DFT results

Formula & Symmetry & Case & Functional & Remark & Result & lab value \\
\hline
Cd1 La2 Si2 & Immm & - & MS0 & doubtful: it includes the strain energy of another functional's geometry & E$_{f}$ -0.49 eV/atom & - \\
WO3 & P-421m & -1.5% biaxial strain in the (001) plane & SCAN+rVV10 & - & calculated bandgap 1.10 eV & unstrained WO3 (P21/c): band gap 2.8 eV (approximate) \\
CuBiW2O8 & P1 & - & HSE06 hybrid DFT & without LO-TO splitting & highest Γ-point phonon frequency 929 cm⁻¹ & - \\
BaSr3H4N4 & Imm2 & - & r2SCAN meta-GGA & - & low-frequency dielectric constant 13.4 & - \\
Al2 In2 N3 Sb1 & Cm & - & LAK & - & electronic density of states near the Fermi level (within about 0.2 eV) 0.166 states/eV per atom & - \\
Ba1 Cl1 Lu1 O2 & P4mm & - & PET-MAD-S 1.6+D3(BJ) (machine-learned potential) & - & B$_{0}$ 53 GPa & - \\
C1 Ti1 Zr1 & Pmmn & - & DFT (PBEsol) & - & electronic density of states near the Fermi level (within about 0.2 eV) 0.692 states/eV per atom; intraband plasma frequency ω$_{p}$ (isotropic average) 3.308 eV; ρ$_{0λ}$ averaged over transport directions 14.06 10⁻¹⁶ Ω m² & - \\
Ag1 La1 & Pm$\bar{3}$m & lattice fixed to that of LaIn & HSE06 hybrid DFT & - & calculated bandgap 0.00 eV & unstrained Ag1 La1 (Pm-3m): band gap 0 eV (a metal, no gap) \\
Mg3 Sb2 & P$\bar{3}$m1 & +0.5% axial strain in the [0001] direction & r2SCAN meta-GGA & without LO-TO splitting & highest Γ-point phonon frequency 250 cm⁻¹ & - \\
Cs1 S2 V1 & C2/c & - & PBEsol+DMFT & - & calculated bandgap 0.00 eV & - \\
Ag2 Sn3 & P$\bar{3}$m1 & - & HSEsol & - & mean atomic volume 23.7 Å^3/atom & - \\
MnPdNi2 & C2/m & - & HSE03 & doubtful: it relaxed to a cell whose proportions differ from the given one's by over 8% & calculated bandgap 0.00 eV & - \\